Calculated properties

1. GeBiSbSe4, 2D form: SevenNet-0 (machine-learned potential) min. optical phonon freq. at Γ (imag. as negative) 22.73 cm-1
2. cubic strontium titanate, +0.8% uniaxial strain parallel to [111]: DFT-PBEsol computed minimum vertical band gap 2.163 eV; vs measured: unstrained SrTiO3 (cubic perovskite, Pm-3m): smallest direct gap 3.75 eV (Γ-Γ)
3. cotunnite-type calcium fluoride: HSEsol computed minimum vertical band gap 9.916 eV; vs measured: CaF2 (Fm-3m): smallest direct gap 12.1 eV (far-UV reflectance)
4. Ti2CS2 (I4/mmm), +0.5% biaxial strain in the (001) plane: LDA (VWN) (remark: doubtful) N(E) within ~0.2 eV of E_F 0.292 states/eV per atom
5. Cr3Si-type Nb3Sb, +2% uniaxial strain parallel to [110]: PET-MAD-S 1.6 (machine-learned potential) volume per atom 19 Å3/atom; vs measured: unstrained Nb3Sb (Pm-3n): volume 18.19 Å³/atom (diffraction)
6. C15 ZrFe2 (Fd-3m): DFT-PBEsol volume per atom 14 Å3/atom; vs measured: volume 14.83 Å³/atom (diffraction)
7. Hf2WTiO8 (Pm): DFT (LDA) computed electronic band gap 0.0 eV
8. Na2Cu2SeTe (P4mm): DFT-PBEsol volume per atom 20 Å3/atom
9. TiNbN2 (P2/m), -0.8% biaxial strain in the (001) plane: DFT (LDA) longest Ti–neighbour distance in the first coordination sphere 2.147 Å, ε_zz (z normal to the (001) plane) 0.736 %
10. RbMg2AsSe (I-4m2): DFT-PBE min. optical phonon freq. at Γ (imag. as negative) 32.91 cm-1
11. CuS2 (Cmcm), at 20 GPa: rev-vdW-DF2 lattice constant a 3.342 Å, cell parameter along the b axis 10.22 Å, cell parameter along the c axis 4.614 Å, mass per unit volume 5.380 g/cm3, mean nearest-neighbour (NN) spacing 2.272 Å, average distance from the S site to its 4 nearest neighbors 2.298 Å; vs measured: CuS2 (pyrite type, Pa-3) at ambient pressure: density 4.24 g/cm³
12. Ca6SnBiN2 (Fm-3m): DFT (r2SCAN) computed electronic band gap 0.0 eV
13. W3MoO12 (P4mm), -1.6% biaxial strain in the (001) plane: DFT-PBE lattice constant a 5.263 Å, cell parameter along the c axis 8.231 Å, mass per unit volume 6.114 g/cm3, mean nearest-neighbour (NN) spacing 1.816 Å, shortest W nearest-neighbour distance 1.742 Å, longest W–neighbour distance in the first coordination sphere 1.897 Å
14. Cs2LiInCl6 (P4/mmm), uniaxially strained by +3.6% along [110], zero transverse strain: DFT-PBEsol mean nearest-neighbour (NN) spacing 2.719 Å, shortest Cs nearest-neighbour distance 3.449 Å, longest Cs–neighbour distance in the first coordination sphere 3.449 Å
15. Mg2Co2Nb2O9 (P-3c1): PBE+U volume per atom 11 Å3/atom
16. LuMn6Sn4Ge2 (P6/mmm): SCAN N(E) within ~0.4 eV of E_F 0.527 states/eV per atom, spin polarization near the Fermi level -21.44 %, largest single-site spin moment (m_max) 2.594 μB